With DFT-HSE06, we obtain for CaBiF6 (R-3) a calculated least direct gap of 1.63 eV and a calculated band gap with spin-orbit coupling of 1.54 eV.
Calculations on Ag3AsS4 (Pmn21) with GW (G0W0@r²SCAN) yield a calculated least direct gap of 1.75 eV, a calculated band gap with spin-orbit coupling of 1.74 eV and a calculated least direct gap with spin-orbit coupling of 1.74 eV.
With DFT-HSE06, we obtain for Ba4PS2 (Cmcm) a calculated least direct gap of 0.30 eV.
Calculations on Ac1 Co1 O6 Pu1 (C2) with r²SCAN+U yield a calculated least direct gap of 1.25 eV and a calculated band gap with spin-orbit coupling of 0.92 eV.
Calculations on MgV2O6 (C2/c) with GW (G0W0@r²SCAN) yield a calculated least direct gap of 5.05 eV.
Calculations on BaTi₂O₅ (BT2) (C2/m) with GW (G0W0@r²SCAN) yield a calculated least direct gap of 4.05 eV, a calculated band gap with spin-orbit coupling of 3.47 eV and a calculated least direct gap with spin-orbit coupling of 4.05 eV. Experiment gives BaTi2O5 (C2) a band gap of 3.4 eV (single crystal, optical absorption edge).
Calculations on CuAu-ordered copper aluminum sulfide with GW (G0W0@r²SCAN) yield a calculated least direct gap of 2.98 eV, a calculated band gap with spin-orbit coupling of 2.95 eV and a calculated least direct gap with spin-orbit coupling of 2.95 eV. As measured, CuAlS2 (I-42d) has a band gap of 3.55 eV (as the free exciton's energy, at 10 or 77 K, by photoluminescence, on a single crystal). As measured, CuAlS2 (chalcopyrite, I-42d) has a band gap of 3.6 eV.
Calculations on chalcopyrite CuGaTe2 (I-42d) (on the r2SCAN+rVV10 structure) with G0W0@PBE yield a calculated least direct gap of 1.24 eV. Experiment gives it a band gap of 1.23 eV (chalcopyrite).
Calculations on SrZn2O3 (Immm) with GW (G0W0@r²SCAN) yield a calculated least direct gap of 4.25 eV, a calculated band gap with spin-orbit coupling of 3.64 eV and a calculated least direct gap with spin-orbit coupling of 4.24 eV.
Calculations on O21 Pb4 Se6 V2 (Fdd2) (using the r²SCAN-relaxed structure) with G0W0@r²SCAN yield a calculated least direct gap of 4.16 eV.
Calculations on Br5 Cs6 (C2/m) with DFT-HSE06 yield a calculated least direct gap of 0.80 eV.
With DFT-HSE06, we obtain for BaRuO4F (P-1) a calculated least direct gap of 1.87 eV.
With GW (G0W0@r²SCAN), we obtain for AgHg2AlSe4 (I-42m) a calculated least direct gap of 1.10 eV, a calculated band gap with spin-orbit coupling of 1.05 eV and a calculated least direct gap with spin-orbit coupling of 1.05 eV.
Calculations on Ir1 Li2 O6 Pb1 (R3) with DFT-r2SCAN yield a calculated least direct gap of 0.38 eV and a calculated band gap with spin-orbit coupling of 0.21 eV.
With DFT-HSE06, we obtain for Na2CeBiSe4 (P2/m) a calculated least direct gap of 2.47 eV.
With GW (G0W0@r²SCAN), we obtain for Ba2LaAg5S6 (C2/m) a calculated least direct gap of 2.71 eV, a calculated band gap with spin-orbit coupling of 2.66 eV and a calculated least direct gap with spin-orbit coupling of 2.70 eV.
With r²SCAN+rVV10, we obtain for Ba3 Ca2 Sb3 (P6₃/mcm) a calculated least direct gap of 0.10 eV and a calculated band gap with spin-orbit coupling of 0.08 eV.
With DFT-HSE06, we obtain for F6 Rh1 Sr1 (P1̄) a calculated least direct gap of 2.32 eV.
Calculations on Am1 O3 Rb2 (C2/m) with DFT-HSE06 yield a calculated least direct gap of 2.23 eV.
Calculations on Cu1 Ge1 N1 O1 (Pmc2₁) with GW (G0W0@r²SCAN) yield a calculated least direct gap of 2.92 eV, a calculated band gap with spin-orbit coupling of 2.54 eV and a calculated least direct gap with spin-orbit coupling of 2.92 eV.
With G0W0@r²SCAN, we obtain for Ge3 Ru2 (P4̄c2) (using the r²SCAN-relaxed structure) a calculated least direct gap of 0.61 eV. In the lab, Ge3 Ru2 (P-4c2) shows a band gap of 0.34 eV (tetragonal (high-temperature), high-temperature phase, from resistivity, resistivity vs temperature).
Calculations on Co1 F6 K1 Ni1 (C2) with DFT-HSE06 yield a calculated least direct gap of 3.11 eV.
Calculations on Cu2InAlS4 (I-4) with GW (G0W0@r²SCAN) yield a calculated least direct gap of 2.06 eV, a calculated band gap with spin-orbit coupling of 2.04 eV and a calculated least direct gap with spin-orbit coupling of 2.04 eV.
With GW (G0W0@r²SCAN), we obtain for Cu2ZnSiSe4 (I-4) a calculated least direct gap of 1.96 eV, a calculated band gap with spin-orbit coupling of 1.93 eV and a calculated least direct gap with spin-orbit coupling of 1.93 eV. Measurements on Cu2ZnSiSe4 (wurtz-stannite, Pmn21) find a smallest direct gap of 2.35 eV (300 K) and a band gap of 2.2 eV (300 K, indirect).